Calculated properties

When unstrained YTaO4 (C2/c) is measured, the band gap is 5.0 eV (transmittance). PBEsol predicts that M'-type yttrium orthotantalate (+2% uniaxial strain along [001]) has a calculated smallest direct gap of 4.371 eV.

In the lab, HfO2 (monoclinic, P21/c) at ambient pressure shows a smallest direct gap of 5.61 eV (powder, 300 K, diffuse reflectance). PBE0@PBE gives hafnium(IV) oxide (P42/nmc) (at 4 GPa) a calculated smallest direct gap of 7.304 eV.

HSE06@PBE gives InGaAlP3 (P3m1) (-2% biaxial strain in the (0001) plane) a calculated smallest direct gap of 2.083 eV.

In the lab, unstrained SrTiO3 (cubic perovskite, Pm-3m) shows a smallest direct gap of 3.75 eV (Γ-Γ). LDA predicts that cubic strontium titanium trioxide (Pm-3m) (-1.6% biaxial strain in the (001) plane) has a calculated smallest direct gap of 2.126 eV.

HSE06@PBE gives InB2N3 (Amm2) a calculated smallest direct gap of 1.474 eV.

SCAN predicts that In3GaN4 (P3m1) (-2% biaxial strain in the (0001) plane) (remark: doubtful: the gap is so narrow that the bands may be crossed or inverted) has a calculated smallest direct gap of 0.065 eV.

PBEsol gives Sb2AsPO8 (C2) a calculated smallest direct gap of 3.477 eV.

HSE06 predicts that half-Heusler ScNiBi (-2.4% biaxial strain in the (001) plane) has a calculated smallest direct gap of 1.408 eV.